Cu3PS4 [No. 6] was studied in DFT-PBE (remark: doubtful: it includes the strain energy of another functional's geometry), where its energy relative to the Pmn21 order equals 99.35 meV/atom.
MgO [No. 136] (lattice fixed to that of ZnO) was studied in PET-MAD-S 1.6 (machine-learned potential) (remark: without LO-TO splitting), where its top optical phonon equals 621 cm-1. Experimentally, unstrained MgO (rocksalt, Fm-3m) has a highest zone-centre phonon of 396 cm⁻¹ (single crystal, 300 K, infrared spectroscopic ellipsometry).
Within DFT-PBE, HfTiO4 [No. 113] (-0.5% [100] uniaxial strain) is found to have a hole mass (harmonic mean over directions) of 2.460 m_e, an energy relative to the unstrained cell of 0.153 meV/atom and a uniaxial stress, positive in tension of -0.702 GPa.
PbGe2SiO8 [P3m1] was studied in DFT-PBE (remark: doubtful: it includes the strain energy of another functional's geometry), where its energy of formation equals -1.47 eV/atom.
TiNb4C2N3 [No. 160] was studied in DFT-PBEsol, where its energy of formation equals -1.11 eV/atom.
Li2InSb [No. 123] (+2.4% equibiaxial strain in (001)) was studied in SCAN, where its density of states within about 0.2 eV of the Fermi level equals 0.284 states/eV per atom.
Within DFT (LDA), B2 VRu [No. 221] is found to have a volume of 12.8 Å³/atom. When it is measured, the volume is 13.50 Å³/atom (diffraction).
Within DFT-PBEsol, SnGe [No. 160] (-0.8% equibiaxial strain in (0001)) is found to have a strain normal to the (0001) plane of 0.472 %.
Y3Mn13C2 [No. 191] was studied in DFT-PBE, where its lattice constant a equals 5.148 Å and its lattice constant c equals 10.55 Å.
DyTaO4 [No. 13] was studied in DFT-PBEsol (remark: not the ground state), where its volume equals 12.2 Å³/atom. Measurements on DyTaO4 (P2/c) find a volume of 12.36 Å³/atom (diffraction).
Within DFT-PBEsol, VO2(R) (+2% [100] uniaxial strain) is found to have a lattice constant c of 2.797 Å, a density of 4.753 g/cm³, a mean distance to the nearest neighbour of 1.906 Å, a shortest distance from V to its first shell of neighbours of 1.906 Å, a longest distance from V to its first shell of neighbours of 1.927 Å and a mean transverse strain of -0.813 %. Experiment gives unstrained VO2 (C4 (rutile type), P42/mnm) a density of 4.65 g/cm³. Experiment gives unstrained VO2 (VO2 (R), rutile, P42/mnm) a = 4.53, c = 2.869 Å (polycrystal).
HfSn3S3Se5 [Pm] (-0.75% biaxial strain in the (001) plane) was studied in vdW-DF-cx, where its calculated band gap equals 0.00 eV.
Within WC, TiNbO4 [I-4m2] (+1.6% uniaxial strain along [110], other dimensions held) is found to have a net moment of 0.08 μB/atom.
Within PBE+D3(BJ), γ-In2S3 [No. 164] (-1% equibiaxial strain in (0001)) is found to have a strain normal to the (0001) plane of 0.794 %.
GaB5P6 [No. 8] (+0.75% equibiaxial strain in (001)) was studied in GFN1-xTB (tight binding), where its calculated smallest direct gap equals 0.489 eV.
Within DFT (r2SCAN), Pb2ZrTiO6 [R3m] (+0.5% biaxial strain in the (0001) plane) is found to have a calculated band gap of 3.02 eV.
Within rev-vdW-DF2, Mn2AsCl [No. 99] (+1.2% equibiaxial strain in (001)) is found to have a net moment of 0.00 μB/atom.
Within DFT-PBE, Co2GeSi [No. 123] is found to have a lowest optical phonon at the zone centre (negative if imaginary) of 133.8 cm⁻¹.
CrNbCSi [No. 160] was studied in PET-OMat-S (machine-learned potential), where its volume equals 12.7 Å³/atom.
InAg3O2 [No. 67] was studied in MACE-MPA-0 (machine-learned potential), where its energy of formation equals -0.27 eV/atom.
Within DFT-PBEsol, CoPt2Ni [No. 156] is found to have an energy of formation of 0.02 eV/atom.
Within GW (G0W0 from PBEsol), Al4Te2SeS [No. 156] is found to have a calculated band gap of 1.59 eV.
D022 TaGa3 (under 3 GPa pressure) was studied in PW91, where its density of states within about 0.2 eV of the Fermi level equals 0.202 states/eV per atom.
K4Ni8Ga [No. 12] was studied in DFT-PBE, where its largest spin moment on one atom equals 0.610 μB.
Within DFT-PBEsol, Ru4IrNi3 [No. 42] (-2% equibiaxial strain in (010)) is found to have a lattice constant a of 5.159 Å, a lattice constant b of 8.413 Å, a lattice constant c of 8.965 Å, a density of 13.19 g/cm³, a mean distance to the nearest neighbour of 2.552 Å and a shortest distance from Ir to its first shell of neighbours of 2.570 Å.
Within hybrid DFT (HSE06), Hg3Cd3SeTe5 [No. 156] (lattice fixed to that of Hg3Zn3SeTe5) is found to have a calculated smallest direct gap of 0.714 eV.
Within DFT-PBEsol, Ga4PAs2Sb [No. 38] is found to have an energy of formation of -0.24 eV/atom.
NaMnBi [No. 129] (+1.5% equibiaxial strain in (110)) was studied in PET-OMat-S (machine-learned potential), where its volume equals 27.6 Å³/atom.
Within DFT-PBE, ZrSiC2 [P3m1] (remark: doubtful) is found to have a hole mass (harmonic mean over directions) of 1.187 m_e.
Within hybrid DFT (HSE06), LaScIn2O6 [No. 155] is found to have a calculated band gap of 4.30 eV.
NaCuH2Te2 [No. 49] was studied in hybrid DFT (HSE06), where its calculated smallest direct gap equals 2.317 eV.
Within PET-MAD-S 1.6 (machine-learned potential), W2Mo5N7 [No. 187] (+3% equibiaxial strain in (0001)) is found to have a volume of 10.5 Å³/atom.